{"formula": "Sr2Ti2Bi2OF2", "sg": "I4/mmm", "measured": "a = 4.118 Å", "xc": "r2SCAN", "density [g/cm³]": 6.739, "mean distance to the nearest neighbour [Å]": 2.447, "lattice constant a [Å]": 4.116, "lattice constant c [Å]": 21.61, "mean distance from the Bi site to its 4 nearest neighbours [Å]": 2.947}
{"formula": "Y2Sc3N5", "sg": "R-3m", "xc": "PET-OMAD-S (machine-learned potential)", "elastic constant C44 [GPa]": 143.3}
{"formula": "Ag-Mg compound AgMg", "sg": "R-3m", "xc": "PBEsol", "resistivity times mean free path, ρλ (along c) [10⁻¹⁶ Ω m²]": 8.900, "shear modulus (Hill average) [GPa]": 21.56, "Young's modulus (Hill average) [GPa]": 58.63, "elastic constant C11 [GPa]": 113.1, "elastic constant C12 [GPa]": 50.16, "elastic constant C13 [GPa]": 39.96}
{"formula": "TaSi4Ge5", "sg": "I-4m2", "xc": "SevenNet-0 (machine-learned potential)", "lowest optical phonon at the zone centre (negative if imaginary) [cm⁻¹]": 27.54}
{"formula": "c-BAs", "measured": "Poisson's ratio 0.22 (cubic), microindentation hardness 19 GPa (sphalerite, approximate value), Debye temperature 800 K (zincblende)", "xc": "GFN1-xTB (tight binding)", "Poisson's ratio (Hill average)": 0.179, "Vickers hardness (empirical estimate) [GPa]": 19.48, "longitudinal speed of sound in a polycrystal [km/s]": 7.779, "transverse speed of sound in a polycrystal [km/s]": 4.865, "elastic Debye temperature [K]": 677.6}
{"formula": "h-BN", "case": "-1% uniaxial strain along [1-100]", "measured": "unstrained BN (P63/mmc): volume 9.04 Å³/atom (diffraction)", "xc": "LDA", "volume [Å³/atom]": 8.6}
{"formula": "SiGe3N4O2", "sg": "P1", "case": "-0.8% uniaxial strain along [010]", "xc": "PBE", "longest distance from Si to its first shell of neighbours [Å]": 1.746, "mean transverse strain [%]": 0.180}
{"formula": "defect chalcopyrite HgGa2Se4", "case": "-3% biaxial strain in the (110) plane, other dimensions held", "xc": "PET-MAD-S 1.6 (machine-learned potential)", "energy relative to the unstrained cell [meV/atom]": 14.23, "mean in-plane stress, positive in tension [GPa]": -3.142}
{"formula": "Na4CaTe2Cl2", "sg": "I4/mmm", "xc": "PBE", "volume [Å³/atom]": 28.6}
{"formula": "rhombohedral Bi", "sg": "R-3m", "case": "+1.5% uniaxial strain along [1-100]", "xc": "PBEsol", "remark": "doubtful", "density of states within about 0.2 eV of the Fermi level [states/eV per atom]": 0.071}
{"formula": "Cr2CN", "sg": "R-3m", "case": "spins alternating (0001) planes", "xc": "PBEsol", "volume [Å³/atom]": 8.4}
{"formula": "BiSbI6", "case": "sheet", "xc": "r2SCAN", "electron affinity [eV]": 3.99}
{"formula": "MgHgZn2Te4", "sg": "P-4m2", "case": "-1.5% uniaxial strain along [100]", "xc": "HSE06", "theoretical smallest direct gap [eV]": 1.412}
{"formula": "demicheleite-(Cl) (BiSCl)", "case": "-1.5% biaxial strain in the (001) plane", "xc": "PBE+D3(BJ)", "remark": "without LO-TO splitting", "top optical phonon [cm-1]": 296}
{"formula": "In2Ga4NSb5", "sg": "P3m1", "xc": "PET-OMAD-S (machine-learned potential)", "volume [Å³/atom]": 27.5}
{"formula": "WMoS2Se2", "sg": "P-6m2", "xc": "LDA (VWN)", "mean electron mass [m_e]": 0.49}
{"formula": "rubidium cadmium hafnium selenide Rb2CdHfSe4", "sg": "P-6m2", "xc": "rev-vdW-DF2", "volume [Å³/atom]": 34.5}
{"formula": "AgCd2CCl", "sg": "Pmm2", "case": "P4mm order", "xc": "PBE+D3(BJ)", "theoretical band gap [eV]": 1.09}
{"formula": "Pb2SSe", "sg": "P4/mmm", "measured": "PbS0.5Se0.5 (alloy, Fm-3m): band gap 0.33 eV (300 K)", "xc": "r2SCAN+rVV10", "theoretical smallest direct gap [eV]": 0.262}
{"formula": "zinc cadmium tin oxide ZnCdSn2O6", "sg": "R3", "xc": "MACE-MPA-0 (machine-learned potential)", "elastic constant C44 [GPa]": 17.78, "Poisson's ratio (Hill average)": 0.374, "longitudinal speed of sound in a polycrystal [km/s]": 5.130, "transverse speed of sound in a polycrystal [km/s]": 2.304, "elastic Debye temperature [K]": 332.0}
{"formula": "aluminum phosphide AlP", "sg": "P63/mmc", "xc": "SevenNet-l3i5 (machine-learned potential)", "remark": "doubtful: it relaxed to a cell whose proportions differ from the given one's by over 8%", "volume [Å³/atom]": 19.4}
{"formula": "Ni-Cu-Al compound NiCu2Al", "sg": "R-3m", "xc": "WC", "density of states within about 0.2 eV of the Fermi level [states/eV per atom]": 0.631, "mean Fermi velocity [10⁵ m/s]": 4.211}
{"formula": "lead hafnium titanium oxide Pb2HfTiO6", "sg": "Amm2", "xc": "PBE", "theoretical band gap [eV]": 2.28}
{"formula": "tin lead zirconium oxide Sn2PbZrO6", "sg": "Fm-3m", "xc": "PBEsol", "theoretical band gap [eV]": 1.74}
{"formula": "Ni-Cu-Al compound Ni2Cu3Al3", "sg": "C2/m", "case": "+1.5% biaxial strain in the (010) plane", "xc": "r2SCAN+rVV10", "density of states within about 0.2 eV of the Fermi level [states/eV per atom]": 0.323}
{"formula": "indium gallium aluminum arsenide InGaAlAs3", "sg": "P3m1", "xc": "PBE", "density [g/cm³]": 4.723, "mean distance to the nearest neighbour [Å]": 2.512, "lattice constant a [Å]": 4.164, "lattice constant c [Å]": 10.22, "mean distance from the As site to its 4 nearest neighbours [Å]": 2.553}
{"formula": "strontium calcium iron oxide SrCa4Fe2O8", "sg": "I4/mmm", "xc": "r2SCAN", "net moment [μB/atom]": 0.00}
{"formula": "AlN", "sg": "Fm-3m", "case": "-1.6% biaxial strain in the (111) plane", "measured": "AlN (F-43m): highest zone-centre phonon 646 cm⁻¹ (film, infrared spectroscopic ellipsometry)", "xc": "PET-MAD-S 1.6 (machine-learned potential)", "remark": "without LO-TO splitting", "top optical phonon [cm-1]": 490}
{"formula": "zinc hafnium tin nitride Zn2HfSnN4", "sg": "Pc", "case": "at 16 GPa", "xc": "PBE", "volume [Å³/atom]": 12.6}
{"formula": "HfWN2", "sg": "P-6m2", "xc": "SevenNet-l3i5 (machine-learned potential)", "volume [Å³/atom]": 11.3}
{"formula": "SnSSe", "case": "nanosheet", "xc": "r2SCAN", "theoretical band gap [eV]": 1.33}
{"formula": "Sn2GeSiO8", "sg": "Pm", "case": "+0.75% biaxial strain in the (001) plane", "xc": "PBEsol", "theoretical band gap [eV]": 1.39}